ZnMnPbF6 [P312]
functional: HSE06+BSE
Eb (lowest direct exciton): 1.360 eV
n_BSE(589 nm): 1.659

Co3Cu8 [C2/m]
functional: r2SCAN
net magnetic moment μ: 0.49 μ_B/atom

In4Ir5Hf [P4/mmm]
functional: PET-OMat-S (machine-learned potential)
elastic stiffness c44: 73.37 GPa
Poisson's ratio (Voigt–Reuss–Hill average): 0.338
speed of sound (longitudinal, polycrystalline): 4.127 km s⁻¹
transverse acoustic velocity vT in polycrystalline form: 2.040 km s⁻¹
Debye temperature ΘD from the average sound velocity: 263.5 K

AlGa7N8 [Cm], at 8 gigapascals
functional: r2SCAN
unit-cell edge length a: 21.13 Å
cell parameter along the b axis: 3.139 Å
unit-cell parameter c: 5.436 Å
ρ: 5.977 g cm⁻³
average distance from each atom to its closest neighbor: 1.909 Å

Hg3MgSe4 [Pc]
functional: TM
remark: doubtful: it includes the strain energy of another functional's geometry
relative energy E_rel (reference: I-42m ordering): -0.686 meV/atom

Al2NiCo2 [R3m]
functional: PET-OMat-S (machine-learned potential)
cell volume per atom: 11.8 A^3/atom

andalusite (Al2SiO5), +1.8% [100]/[001] shear strain
functional: PBEsol
remark: doubtful: the differences between the cells may be largely numerical noise or rounding
average electron effective mass: 0.44 m_0

BiCuO2 [Pma2]
functional: PBEsol
heat of formation: -0.75 eV/atom

CuAg7 [Fm-3m], +1% biaxial strain in the (100) plane
functional: r2SCAN
DOS within ~0.2 eV of EF: 0.264 states/eV per atom
strain-induced change in total energy: 1.780 meV/atom
⟨σ∥⟩ (tension positive): 1.743 GPa

nitrogen (N) [C2221], at 1 gigapascals
functional: HSE06+D3
remark: doubtful: two programs disagree under rev-vdW-DF2
unit-cell edge length a: 3.852 Å
unit-cell parameter c: 6.365 Å

Ni2Ir3Fe [Cmmm]
functional: SevenNet-0 (machine-learned potential)
bulk modulus: 304 GPa

Ba2InGaO5 [Cm], +1% biaxial strain in the (001) plane
functional: HSE06
calculated direct band gap: 3.638 eV

Li4FeAs2 [Immm]
functional: SOGGA
remark: doubtful: it includes the strain energy of another functional's geometry
heat of formation: -0.11 eV/atom

C11H24Cl6Tl2Te2 [P-1]
functional: r²SCAN+D3(BJ)-ATM
heat of formation: -0.31 eV/atom

WZ indium arsenide, +4.5% [0001]/[1-100] shear strain
functional: HSE06
calculated bandgap: 0.38 eV
experiment: InAs (wurtzite, P63mc): band gap = 0.44 eV (nanostructure, 300 K, polarized photocurrent spectroscopy)

Na2CuSbS4 [I-42m]
functional: HSE12
calculated bandgap: 2.12 eV

Nb6ON5 [I4/mmm]
functional: rMS-RPBEl
heat of formation: -0.77 eV/atom

Ru2CoNiAl4 [P4mm], on the lattice of Ru2PtNiAl4
functional: PET-OMat-S (machine-learned potential)
elastic stiffness c44: 91.66 GPa
Poisson's ratio (Voigt–Reuss–Hill average): 0.254
speed of sound (longitudinal, polycrystalline): 6.117 km s⁻¹
transverse acoustic velocity vT in polycrystalline form: 3.512 km s⁻¹
Debye temperature ΘD from the average sound velocity: 488.1 K

BaCaBiF [P4/nmm]
functional: HSE06
ρ: 5.467 g cm⁻³
average distance from each atom to its closest neighbor: 2.956 Å
unit-cell edge length a: 4.988 Å
unit-cell parameter c: 9.898 Å
average distance from the Ca site to its 8 nearest neighbors: 3.355 Å

Al4Ga2P3Sb3 [P-4m2], P-4m2 ordering, 44% unlike pairs
functional: PBEsol
cell volume per atom: 24.4 A^3/atom

InB6N4As3 [Imm2], biaxial ε∥ = -2.4%, (010) plane
functional: r2SCAN
first-shell In bond distance (max.): 2.109 Å
εzz (z normal to the (010) plane): 1.182 %

Sc6Bi2P [P-62m]
functional: MACE-MPA-0 (machine-learned potential)
heat of formation: -0.71 eV/atom

Cr2VTi2N5 [R3m]
functional: PBEsol+DMFT
maximum long-time d-shell magnetic moment in the paramagnetic phase: 2.227 μB
largest unscreened (instantaneous) d-shell local moment: 2.642 μB

InPt2Y2 [P4/mbm], biaxial ε∥ = +3%, (001) plane
functional: SevenNet-l3i5 (machine-learned potential)
strain-induced change in total energy: 13.30 meV/atom
⟨σ∥⟩ (tension positive): 3.174 GPa